formula, symmetry, theory, remark, result, experiment
K2AuAlAs2, Ibam, HSE, -, theoretical electronic band gap 1.90 eV, -
K2NiSe2, "Immm, #71", r²SCAN+rVV10, -, formation energy -0.97 eV per atom, -
CeMg8Zn, "Cm, #8", r²SCAN, -, formation energy -0.01 eV per atom, -
ThFe2Al3, "Cmmm, #65", r²SCAN, -, formation energy -0.31 eV per atom, -
Pb2MnNbO6, "I2_12_12_1, #24", r²SCAN+rVV10, -, magnetic moment per atom 0.00 μB per atom, -
TiMn2Pt3Sn3, "Imm2, #44", r²SCAN+rVV10, -, cell volume per atom 19.7 Å^3/atom, -
CsYMo2O8, P-3m1, HSE, -, magnetic moment per atom 0.00 μB per atom, -
ZnBeGe2N4, "I-42m, #121", r²SCAN, -, magnetic moment per atom 0.00 μB per atom, -
YMn6Sn6, "P6/mmm, #191", r²SCAN, the magnetic order is undecided, highest magnetic moment on any atom 3.74 Bohr magnetons; magnetic polarization J 0.95 T; abs(P(E_F)) 38 %; energy gain of the FM state over the most stable alternative spin configuration 2 meV per magnetic atom, "ordered moment 1.95 μB (single crystal, for Mn, 1.5 K, single-crystal neutron diffraction)"
Cs2BaPuO6, "Fm-3m, #225", r²SCAN, -, cell volume per atom 19.7 Å^3/atom, -
CuFe2O4, R3m, r²SCAN, -, formation energy -1.34 eV per atom, CuFe2O4 (phase not stated): formation enthalpy -966.5 kJ/mol (298 K)
NaAuSb, "P6_3mc, #186", r²SCAN+rVV10, -, cell volume per atom 22.2 Å^3/atom, -
Rb2NiPdF6, "I4/mmm, #139", r²SCAN+U, -, highest magnetic moment on any atom 1.70 Bohr magnetons; magnetic polarization J 0.00 T; energy gain of the FM state over the most stable alternative spin configuration -15.2 meV per magnetic atom, -
Ba2PN3, Cmcm, r²SCAN, -, formation energy -1.01 eV per atom, -
Pt2CuIn, P4/mmm, r²SCAN, -, cell volume per atom 15.4 Å^3/atom, -
Mo2IBr6, Cm, r²SCAN, -, formation energy -0.70 eV per atom, -
Li4MnNiN2, Pmma, r²SCAN, -, formation energy -0.44 eV per atom, -
HgPtS2, C2/m, r²SCAN+rVV10, -, B_0 43 GPa, -
CsPbVS4, "I222, #23", GGA-PBE, -, cell volume per atom 37.5 Å^3/atom, -
NaCu2F6, "P4_1, #76", r²SCAN, -, formation energy -2.02 eV per atom, -
Sc5Ir13Pt2, "P4/mmm, #123", r²SCAN, -, magnetic moment per atom 0.00 μB per atom, -
Ba2SrZr2O7, "C2/m, #12", r²SCAN, -, magnetic moment per atom 0.00 μB per atom, -
RbYCdTe3, "Cmcm, #63", r²SCAN+rVV10, -, ρ_calc 5.27 g/cm3; atomization energy per atom 3.61 eV per atom, -
KCr2F6, P4/mmm, r²SCAN, -, theoretical electronic band gap 0.00 eV, -